First-principles data

| compound | symmetry | case | experiment | functional | remark | atomic volume [A^3/atom] |
|---|---|---|---|---|---|---|
| BaFeAsO6 | P312 | - | - | PBEsol | not the ground state | 13.3 |
| tetragonal YHfRu₂ | #123 | - | - | HSEsol | - | 17.6 |
| monoclinic Mg₂Si₂Bi₃Sb | #5 | - | - | r²SCAN50+SOC | - | 31.1 |
| orthorhombic Ba₃La | #65 | - | - | HISS | - | 57.8 |
| rhombohedral germanium selenide | - | - | GeSe (Pnma): volume = 22.91 Å³/atom (diffraction) | PBEsol | - | 21.9 |
| Rb2Ra2SO2 | C2/m | - | - | HSE06 | - | 32.5 |
| monoclinic Pb₃CdSe₄ | #12 | -2.25% isotropic strain within the (010) plane | - | PBEsol | - | 26.2 |
| tetragonal HfNiSi | #129 | - | - | PBEsol | - | 14.5 |
| TaRu3 | Pm-3m | - | - | SevenNet-0 (machine-learned potential) | - | 14.9 |
| V5Ag | P2/m | - | - | PBEsol | - | 13.6 |
| hexagonal zirconium silicate | #186 | - | ZrSiO4 (I41/amd): volume = 10.94 Å³/atom (diffraction) | rigid-ion Morse (force field) | - | 24.4 |
| monoclinic Rb₂Te₅ | #12 | - | - | PBEsol | - | 37.9 |
| monoclinic VAu₅ | #10 | - | - | SevenNet-l3i5 (machine-learned potential) | - | 17.5 |
| BN | F-43m | +1.2% uniaxial strain along [001] | unstrained BN (F-43m): volume = 5.91 Å³/atom (diffraction) | r²SCAN | - | 5.9 |
| monoclinic MgZnSSe | #9 | - | - | LDA | - | 22.1 |
| Ga5AlSb5As | P3m1 | - | - | PET-MAD-S 1.6 (machine-learned potential) | - | 27.9 |
| Ag5Cu | Pmmm | - | - | r²SCAN | - | 16.4 |
| trigonal YSc₂Al₃N₆ | #164 | - | - | rMS-RPBEl | - | 10.6 |
| cubic BaAlF₆ | #225 | - | - | PBEsol | - | 20.9 |
| monoclinic platinum diselenide | #12 | - | PtSe2 (P-3m1): volume = 20.18 Å³/atom (diffraction) | r²SCAN+D3(BJ) | - | 21.8 |
| orthorhombic Na₂PbCl₄ | #65 | - | - | r²SCAN | - | 27.3 |
| cubic dicobalt silicide | #225 | +1% isotropic strain within the (001) plane | unstrained Co2Si (Pnma): volume = 10.89 Å³/atom (diffraction) | OFR2 | - | 11.9 |
| hexagonal Ag₂SbTe | #187 | - | - | r²SCAN | - | 24.5 |
| TaTi2C3 | P4/nmm | - | - | PBEsol | - | 10.3 |
| cubic MgTiCuZn | #216 | pressurized to 5 GPa | - | PBEsol | - | 14.2 |
| rhombohedral Pt₂Cu₃ | #166 | +2.4% isotropic strain within the (0001) plane | - | HSE06 | - | 13.8 |
| trigonal Mg₃STe₂ | #164 | +1% isotropic strain within the (10-10) plane | - | r²SCAN | - | 23.6 |
| rhombohedral CdZn₃S₄ | #160 | pressurized to 6 GPa | - | OFR2 | - | 19.2 |
| cubic Hf₂CoCu | #225 | - | - | r²SCAN+rVV10 | - | 15.8 |
| SrPbSSe | P4/mmm | - | - | r²SCAN0 | - | 28.4 |
| Ta4W | R-3m | - | - | PET-OMat-S (machine-learned potential) | - | 17.8 |
| trigonal germanium monosulfide | #156 | +2% isotropic strain within the (0001) plane | unstrained GeS (Pnma): volume = 20.48 Å³/atom (diffraction) | LDA | doubtful: it relaxed to a cell whose proportions differ from the given one's by over 8% | 21.1 |